Computed values

According to PBE, the point defect Ge_Si× (site 3 of 3) in Ge₃Si₅ (C2/c) (32-atom cell, Si-rich) has a defect formation energy of -0.03 eV.
According to BLYP, a (11-20) slab of MoRu (P-6m2) (6.9 Å film) has a work function of 3.44 eV.
Experiment gives Ag3AsO4 (P-43n) a volume of 14.31 Å³/atom (diffraction). According to PBEsol, silver arsenate (P-43n) has a volume of 14.1 Å³/atom.
According to LDA, a film, in (10-10) orientation, of gallium arsenide (about 10 Å thick, with N for the outermost As) has an ionization energy of 5.07 eV.
At the LDA level, a sheet of PbGeS3 (P21/c) (1 layer) shows an ionization energy of 6.10 eV.
Experiment gives AuCd (trigonal, P31m) a density of 14.02 g/cm³ (298 K, X-ray density, X-ray diffraction). At the PBEsol level, AuCd (P-6m2) shows a lattice constant a of 3.018 Å, a lattice constant c of 4.638 Å, a density of 14.05 g/cm³, a mean distance to the nearest neighbour of 2.901 Å and a shortest distance between two atoms of 2.901 Å.
At the PBEsol level, the point defect N_O in BaSrMgTeO₆ (F-43m) (16.7% N) shows a lattice constant a of 8.066 Å, a mean distance from the doped site to its 2 nearest neighbours of 2.050 Å and a change in volume per atom of 1.917 %.
Measurements on ZnO (P63mc) find a Young's modulus of 125 GPa (ceramic, approximate, extrapolated to zero porosity, ultrasonic velocity). Measurements on ZnO (hexagonal, P63mc) find a shear modulus of 45 GPa (polycrystal, 293 K). Measurements on ZnO (zincite, P63mc) find a Poisson's ratio of 0.357 (polycrystal, 298 K, 99% dense, ultrasonic interferometry). At the LDA level, rocksalt zinc oxide (Fm-3m) shows a shear modulus (Hill average) of 94.60 GPa, a Young's modulus (Hill average) of 248.5 GPa, an elastic constant C11 of 336.5 GPa, an elastic constant C12 of 164.8 GPa, an elastic constant C44 of 101.0 GPa and a Poisson's ratio (Hill average) of 0.314.
At the PBE level, a film, in (100) orientation, of IrCoGeSi (about 14 Å thick (on the ordered crystal's own axes), with Ti for the outermost Ge) shows a density of states within about 0.2 eV of the Fermi level of 0.494 states/eV per atom.
At the PBE level, the point defect Bi_Cd (site 2 of 2) in cadmium telluride (C2) (under -1.5% of biaxial strain in the (10-10) plane, 1 in 12) shows a substitution energy of 1.19 eV.
At the PBE level, the (11-20) surface of PdAuSn2 (P-3m1) (6.4 Å film) shows a theoretical band gap of 0.00 eV.
At the PET-OMat-S (machine-learned potential) level, the point defect Li_Au× in Li₃Au (Fm-3m) (32-atom cell, Au-rich) shows a defect formation energy of 2.28 eV.